DFT results

DyKS₂ [R-3m] | r²SCAN | volume 26 Å³ per atom [experiment: volume 25.68 Å³/atom (294 K, diffraction)]
Ni4As3Se5 [R3] | r2SCAN+rVV10 | volume 17 Å³ per atom
Ga₃La₃Pt₈ [C2/m] | r²SCAN | volume 20 Å³ per atom
CGaTa₃ [Cmcm] | r²SCAN | volume 15 Å³ per atom
CS₄Sc₅ [I4/m] | r²SCAN | volume 17 Å³ per atom
Cl₈MgRb₆ [Fm-3m] | r²SCAN | volume 36 Å³ per atom
Ho₆O₁₂W [R-3] | r²SCAN | volume 13 Å³ per atom [experiment: volume 13.48 Å³/atom (diffraction)]
O₁₂P₂SSn₂ [Cc] | r2SCANh | volume 14 Å³ per atom